{"compound": "Ga3AsS3", "space_group": "R3m", "system": "(11-20)-oriented surface", "method": "r2SCAN", "ionization potential [eV]": 5.98}
{"compound": "AlIn7As8", "space_group": "F-43m", "method": "r2SCAN, of the electrons alone, at long wavelengths", "birefringence": 0.000, "refractive index": 3.460}
{"compound": "CuIn2Se3Cl", "space_group": "Cm", "method": "HSE06+D3", "volume [Å³ per atom]": 26.0}
{"compound": "GaBeAsTe", "space_group": "Pna2_1", "system": "(1 1 0)-oriented surface", "method": "r2SCAN+rVV10", "ionization potential [eV]": 5.40}
{"compound": "anti-ThCr2Si2-type BiLa2O2", "method": "PBEsol", "density [g/cm³]": 7.53, "energy above competing phases [meV/atom]": -97, "states at Fermi level [per eV per atom]": 0.16}
{"compound": "AgAl2Ge2As5", "space_group": "C2", "method": "r2SCAN", "bulk modulus [GPa]": 69}
{"compound": "2H-aluminum nitride", "system": "temperature: 300", "method": "r2SCAN", "lattice thermal conductivity along c at 300 K by the Boltzmann equation in r2SCAN [W/(m K)]": 311.84, "observed": "thermal conductivity = 180 W/(m K) (wurtzite, ceramic)"}
{"compound": "Mg3YAs3", "space_group": "R-3", "method": "TASK", "computed excess of the least direct gap over the band gap in TASK [eV]": 0.66}
{"compound": "Ce2Ta3Nb3Se6S6", "space_group": "P-62m", "system": "temperature: 300", "method": "r2SCAN", "share of the heat-carrying phonons' scattering that is by four-phonon collisions at 300 K by the Boltzmann equation in r2SCAN [%]": 3.7, "free path beyond which half of the heat is carried at 300 K by the Boltzmann equation in r2SCAN [nm]": 47.1}
{"compound": "AlGaSb2", "space_group": "R3m", "system": "(01-15)-oriented surface", "method": "r2SCAN+rVV10", "remark": "may be polar", "surface energy [J/m²]": 0.90}
{"compound": "Al2MgTe4", "space_group": "I-4", "method": "r2SCAN+rVV10", "density [g/cm³]": 4.33, "energy above competing phases [meV/atom]": -19, "cohesive energy [eV/atom]": 3.45}
{"compound": "Ni4Co3Fe", "space_group": "Amm2", "method": "r2SCAN", "bulk modulus [GPa]": 219}
{"compound": "TaNb6Al", "space_group": "Pm-3", "system": "(201) surface", "method": "r2SCAN", "surface energy [J/m²]": 2.46}
{"compound": "CoO2", "space_group": "Pbcn", "method": "r2SCAN", "bulk modulus [GPa]": 264}
{"compound": "In6SnO14H7", "space_group": "P1", "system": "compare: mixture", "method": "LDA", "volume in LDA [Å³ per atom]": 9.75, "formation energy in LDA [eV per atom]": -1.679}
{"compound": "BN", "space_group": "P42/mcm", "method": "HSEsol", "volume [Å³ per atom]": 10.7, "observed": "BN (F-43m): volume = 5.91 Å³/atom (diffraction)"}
{"compound": "ZnFe2", "space_group": "Immm", "method": "r2SCAN", "formation energy [eV per atom]": 0.05}
{"compound": "ZnMgO2", "space_group": "Pna2_1", "system": "bands: hse06, direction: fastest, kelvin: 300, field: 300, length: 50", "method": "ensemble Monte Carlo (on r2SCAN's valleys corrected by HSE06)", "remark": "still rising where the simulation ends", "maximum drift velocity of electrons [10⁷ cm/s]": 2.55}
{"compound": "Mg3K2Te4", "space_group": "Pm", "method": "r2SCAN+rVV10", "bulk modulus [GPa]": 21}
{"compound": "Ti3Ca2O8", "space_group": "C2/m", "method": "r2SCAN+rVV10", "shear modulus [GPa]": 59, "Young's modulus [GPa]": 155}
{"compound": "Sn3RbSb3", "space_group": "P3m1", "method": "HSE06", "computed band gap [eV]": 0.00}
{"compound": "CuZnTiO4", "space_group": "Imma", "method": "r2SCAN", "volume [Å³ per atom]": 10.8}
{"compound": "Al5Ga3O12", "space_group": "P1", "system": "temperature: 300", "method": "Boltzmann equation in r2SCAN", "mean lattice thermal conductivity at 300 K by the Boltzmann equation in r2SCAN [W/(m K)]": 20.66, "lattice thermal conductivity in r2SCAN at 300 K in the worst direction [W/(m K)]": 17.1, "ratio of the best direction's lattice thermal conductivity to the worst's at 300 K by the Boltzmann equation in r2SCAN": 1.45, "mean width of the phonons, as a share of their frequency, at 300 K by the Boltzmann equation in r2SCAN [%]": 0.88, "share of the lattice thermal conductivity that is tunnelling between modes at 300 K by the Boltzmann equation in r2SCAN [%]": 2.50}
{"compound": "3C-SiC", "space_group": "F-43m", "method": "Boltzmann equation in r2SCAN", "share of the lattice thermal conductivity that is tunnelling between modes at 300 K by the Boltzmann equation in r2SCAN [%]": 0.66, "ratio of the best direction's lattice thermal conductivity to the worst's at 300 K by the Boltzmann equation in r2SCAN": 1.00, "lattice thermal conductivity in its worst direction at 300 K by the Boltzmann equation in r2SCAN [W/(m K)]": 491.53, "mean width of the phonons, as a share of their frequency, at 300 K by the Boltzmann equation in r2SCAN [%]": 0.13, "mean lattice thermal conductivity in r2SCAN at 300 K [W/(m K)]": 491.5, "observed": "thermal conductivity = 490 W/(m K) (β (3C), single crystal, 300 K)"}